DFT results

Within DFT (LDA), the (001) surface of MnP-type PdSi (Pnma) (9.1 Å film) is found to have a work function φ of 4.91 eV.
Within DFT-PBEsol, strontium iron arsenide (SrFe2As2) (I4/mmm) is found to have a cell volume per atom of 17.4 Å3/atom. Experiment gives it a volume of 19.04 Å³/atom (diffraction).
Within DFT-PBEsol, Hf1 O4 V1 (I-4m2) is found to have a total magnetic moment per atom of 0.16 μ_B/atom.
a (100)-oriented Pd2 Si2 Th1 surface (I4/mmm) (8.4 Å film) was studied in DFT (LDA), where its electronic density of states near the Fermi level (within about 0.2 eV) equals 0.699 states/eV per atom.
K4ICl3 (Pm-3m) was studied in DFT-PBEsol, where its ε_∞ (isotropic average) equals 2.510, its orientationally averaged refractive index in the long-wavelength limit equals 1.584 and its optical birefringence (extraordinary minus ordinary) equals 0.000.
Within PBE+rVV10L, a neutral Se vacancy (V_Se) (site 4 of 4) in Mo1 S1 Se1 (P3m1) (36-atom cell, from the pure elements) (remark: doubtful: it includes the strain energy of another functional's geometry) is found to have a defect formation energy of 2.45 eV.
Within DFT-PBE, zinc-blende SiGe is found to have a theoretical direct band gap of 1.587 eV.
The (11-20) surface of CoRu (R-3m) (6.4 Å film) was studied in DFT-r2SCAN (remark: doubtful), where its work function φ equals 4.56 eV.